r²SCAN gives ordered Sc<sub>0.25</sub>Al<sub>0.75</sub>N [Cm, #8] ((100)-plane biaxial strain: -1%) a volume of 11.2 Å3/atom.

SevenNet-0 (machine-learned potential) predicts that NiFe [R-3m] has a volume of 11.3 Å3/atom. As measured, NiFe (P4/mmm) has a volume of 11.49 Å³/atom (diffraction).

PET-MAD-S 1.6 (machine-learned potential) gives ordered InSe<sub>0.25</sub>S<sub>0.75</sub> [Pm, #6] (remark: doubtful: it relaxed to a cell whose proportions differ from the given one's by over 8%) a lowest zone-centre optic mode frequency (negative when imaginary) of 39.04 cm⁻¹.

LDA gives half-Heusler TiCoSb [F-43m, #216] ([110] axis strained uniaxially by +1.2%) a volume of 16.2 Å3/atom.

SevenNet-l3i5+D3(BJ) (machine-learned potential) predicts that SbScSe<sub>2</sub>Te [R3m, #160] has a VRH shear modulus G of 15.37 GPa, an E<sub>VRH</sub> of 40.63 GPa, a C<sub>11</sub> of 64.01 GPa, a C<sub>12</sub> of 26.39 GPa, a C<sub>13</sub> of 28.61 GPa and a C<sub>33</sub> of 49.57 GPa.

Stillinger-Weber (force field) predicts that Cd<sub>6</sub>STe<sub>5</sub> [P-4m2, #115] has a bulk modulus B of 45 GPa.

PBE+rVV10L predicts that fcc Cu (+3% [111] uniaxial strain, lateral dimensions fixed) has a total DOS at the Fermi energy of 0.307 states/eV per atom, a ⟨v<sub>F</sub>⟩ of 10.83 10⁵ m/s, a ΔE vs. the undeformed cell of 7.377 meV atom⁻¹ and a uniaxial normal stress (compression negative) of 6.352 GPa.

GGA-PBEsol predicts that KBiO<sub>2</sub> [R-3m, #166] (at a pressure of 2.5 GPa) has an electron band mass of 0.33 m0.

SevenNet-0 (machine-learned potential) gives PtCu<sub>5</sub> [C2/m, #12] a bulk modulus B of 152 GPa.

GGA-PBE gives MgPb [Pmma] a ⟨v<sub>F</sub>⟩ of 11.19 10⁵ m/s.

GGA-PBEsol gives TlBiS<sub>2</sub> [R-3m, #166] ([11-20] axis strained uniaxially by -2.4%) a ΔE vs. the undeformed cell of 2.754 meV atom⁻¹ and a uniaxial normal stress (compression negative) of -1.377 GPa.

WC gives InCuOTe [Pmm2] (at 2 GPa) a calculated band gap E<sub>g</sub> of 0.00 eV.

PET-MAD-S 1.6 (machine-learned potential) predicts that Ti2Al3C4 [P63/mmc] has a bulk modulus B of 174 GPa.

r²SCAN gives RuCo<sub>2</sub>Ni<sub>2</sub>Si<sub>10</sub> [I4mm, #107] a near-Fermi-level density of states (DOS, window half-width ≈ 0.4 eV) of 0.264 states/eV per atom.

r²SCAN predicts that gray antimony (Sb) has a volume of 31.5 Å3/atom. As measured, it has a volume of 29.96 Å³/atom (4 K, diffraction).

GGA-PBE predicts that ZrSiN<sub>2</sub>O [Cm, #8] (remark: doubtful) has a calculated lowest direct band-gap energy E<sub>dir</sub> of 2.808 eV.

PET-OMAD-S (machine-learned potential) gives W<sub>2</sub>MoSe<sub>9</sub> [Cmmm, #65] (remark: without LO-TO splitting) an ω<sub>max</sub>(Γ) of 263 cm⁻¹.

GGA-PBE predicts that Ba<sub>3</sub>CrAsSb<sub>2</sub> [Cmce, #64] has a unit-cell parameter a of 20.93 Å, a unit-cell parameter b of 7.188 Å and a c of 13.76 Å.

PBE+U gives K<sub>2</sub>MnFeF<sub>8</sub> [P2<sub>1</sub>/c, #14] a volume of 15.0 Å3/atom.

revPBE predicts that CaGaGeH [P3m1, #156] (+2% biaxial (0001) strain at constant perpendicular cell length) has an electron band mass of 0.21 m0.

GGA-PBE predicts that beta-Cu2P2O7 [C2/m] (on the lattice of Mn2P2O7) has an avg. NN distance r<sub>NN</sub> of 1.662 Å and an average Cu-site bond length (6 nearest neighbors) of 2.221 Å.

GGA-PBEsol predicts that Hf<sub>5</sub>ZrN<sub>6</sub> [C2/m, #12] ((001)-plane biaxial strain: -3%) has a volume of 11.0 Å3/atom.

GGA-PBEsol gives TiSi<sub>3</sub>O<sub>8</sub> [R-3m, #166] ((11-20)-plane biaxial strain: -2.25%) a relative change in the (11-20) interplanar spacing of 2.478 %.

LDA predicts that RhCu3Al8 [C2] (+1.2% biaxial strain in the (001) plane) has a unit-cell parameter a of 7.690 Å, a unit-cell parameter b of 6.044 Å, a c of 7.642 Å, a density ρ of 4.874 g/cc, an avg. NN distance r<sub>NN</sub> of 2.475 Å and a minimum distance from Al to its nearest neighbors of 2.506 Å.